Calculated properties

Compound  Symmetry  System  Method  Remark  Result  experiment
4H-SnS$_{2}$  -  -  r2SCAN+D3(BJ)  -  lattice thermal conductivity (κ$_{xx}$ + κ$_{yy}$ + κ$_{zz}$)/3 at 300 K 10.91 W/mK; phonon thermal conductivity perpendicular to the c-axis at 300 K 15.36 W/mK; c-axis lattice thermal conductivity at 300 K 2.017 W/mK; average lattice thermal conductivity of the isotopically pure crystal at 300 K 11.16 W/mK  SnS2 (P-3m1): thermal conductivity 3.45 W/(m K) (nanostructure, 16 nm, in the basal plane, 295 K, microfabricated thermoelectric measurement platform)
Al$_{6}$Cu$_{2}$YLa  Amm2  in the LaYCu$_{2}$In$_{6}$ lattice  mBEEF  -  near-Fermi-level density of states (DOS, window half-width ≈ 0.2 eV) 0.280 states/eV per atom  -
β-SbO2  C2/c  -  MACE-MPA-0 (machine-learned potential)  -  ΔE$_{f}$ -1.55 eV/atom  Sb2O4 (phase not stated): formation enthalpy -907.5 kJ/mol (298 K)
GaCuMgSe$_{3}$  Cm  -  r2SCAN meta-GGA  without LO-TO splitting  highest Γ-point phonon frequency 301 1/cm  -
NaBC  P6$_{3}$/mmc  -  DFT-LDA  -  V/N 9.1 Å³/atom  -
CuRhTi$_{4}$  Cmmm  -  optB86b-vdW  doubtful: it includes the strain energy of another functional's geometry  ΔE$_{f}$ -0.36 eV/atom  -
Sc$_{2}$S$_{3}$  C2/m  -2.25% strain along [010], no Poisson relaxation  r2SCAN meta-GGA  -  average distance from each atom to its closest neighbor 2.500 angstrom; shortest Sc–neighbor distance in the first coordination shell 2.441 angstrom; first-shell Sc bond distance (max.) 2.706 angstrom  -
Ga$_{3}$AlTeSe$_{2}$S  Pm  -  rVV10  -  harmonic mean of the directional hole effective masses 0.227 m0; VRH shear modulus G 15.81 GPa; polycrystalline Young's modulus (Hill) 40.04 GPa; highest Γ-point phonon frequency of the simulation cell 401.1 1/cm; energy of mixing ΔE$_{mix}$ (reference states: Ga$_{4}$TeSe$_{2}$S and Al$_{4}$TeSe$_{2}$S, both in space group Pm) 0.802 meV atom⁻¹; Poisson's ratio from the Hill-averaged bulk and shear moduli 0.266  -
thortveitite (Sc$_{2}$Si$_{2}$O$_{7}$)  -  at 12 gigapascals  r2SCAN meta-GGA  -  first-shell Sc bond distance (max.) 2.135 angstrom; volume change -6.280 %  -
Zn$_{3}$PbSe$_{2}$Te$_{2}$  Cm  in the CdZn$_{3}$Se$_{2}$Te$_{2}$ lattice  r2SCAN meta-GGA  without LO-TO splitting  highest Γ-point phonon frequency 227 1/cm  -
TiVW2N2  Imm2  -  PBEsol+DMFT  -  largest lasting magnetic moment of any d shell in the paramagnetic regime 0.154 μ_B; highest instantaneous on-site magnetic moment of the d electrons 1.780 μ_B; quasiparticle mass enhancement 1/Z 1.138  -
AgYTeSe  Cmm2  -  r2SCAN+D3(BJ)-ATM  doubtful  ⟨ε$_{∞}$⟩ 9.066; n$_{avg}$ (long-wavelength limit, mean over directions) 3.011  -
VCoGe  P63/mmc  -2.4% biaxial strain in the (0001) plane  AM05  doubtful: the average over energy may be far from the value at the Fermi level itself, and can even change the other way  near-Fermi-level density of states (DOS, window half-width ≈ 0.2 eV) 1.047 states/eV per atom  -
Zn$_{3}$MgS$_{2}$Te$_{2}$  C2  uniaxial [100] strain of +1.6%  GW (G0W0@r2SCAN)  -  theoretical band gap E$_{g}$ 2.98 eV  -
KNaCl$_{2}$  R$\bar{3}$m  -  WC  -  theoretical band gap E$_{g}$ 4.91 eV  -
Mg$_{2}$CaPAs  P3m1  -  PET-OMat-S (machine-learned potential)  -  ΔE$_{f}$ -0.95 eV/atom  -
Ba4PBiO  I4mm  -  HSEsol  -  theoretical band gap E$_{g}$ 1.03 eV  -
Cd4Zn2S3Se3  P3m1  -  MGGAC  -  harmonic mean of the directional hole effective masses 0.551 m0  -
Au2CdSiSe2Te2  Fmm2  -  BLYP  -  ΔE$_{f}$ -0.17 eV/atom  -
Li$_{3}$SbSe$_{3}$S  Cm  -  DFT (PBEsol)  -  V/N 23.8 Å³/atom  -
Ni$_{2}$SrSi  R$\bar{3}$m  -  r2SCAN+rVV10  -  ΔE$_{f}$ -0.49 eV/atom  -
Al$_{4}$P$_{3}$As  R3m  -  DFT (PBEsol)  -  ΔE$_{f}$ -0.53 eV/atom  -
Mg$_{3}$LiRbO$_{4}$  Cm  -  DFT (PBEsol)  doubtful  harmonic mean of the directional hole effective masses 1.644 m0  -
ZnCdSe$_{2}$  Cm  -  HSE06 hybrid DFT  without LO-TO splitting  highest Γ-point phonon frequency 208 1/cm  -